Calculated properties

SrInBi intermetallic (P3m1) by r2SCAN+rVV10 shifted to the HSE06 gap → long-wavelength refractive index 4.64, electronic contribution to the dielectric constant 21.5, index of refraction n for 589 nm light 4.48, Δn(λ → ∞) 0.584, birefringence at 589 nm 0.472, optical absorption edge at 1 μm⁻¹ (direct transitions only) 0.66 eV
wurtzite MnO by r2SCAN+U shifted to the HSE06 gap → long-wavelength refractive index 2.00, electronic contribution to the dielectric constant 3.99, index of refraction n for 589 nm light 2.12, Δn(λ → ∞) 0.004, birefringence at 589 nm 0.068, optical absorption edge at 1 μm⁻¹ (direct transitions only) 2.09 eV [measured: MnO (Fm-3m): refractive index 2.16 (at 589 nm, 298 K), electronic permittivity 4.95 (experimental column of Table I)]